inverse weberite Fe2F5·2H2O: calculated and measured properties

Volume: calculated: r²SCAN+U 10.36 Å³/atom | experiment: 10.36 Å³/atom (diffraction); 10.37 Å³/atom (diffraction); 10.37 Å³/atom (diffraction)
Density: calculated: r²SCAN+U 2.99 g/cm³ | experiment: 2.94 g/cm³ (single crystal, measured density)